B11 TiCu (+0.75% biaxial strain in the (001) plane) was studied in PET-OMAD-S (machine-learned potential), where its volume equals 14 Å³/atom. When unstrained TiCu (P4/nmm) is measured, the volume is 14.22 Å³/atom (diffraction).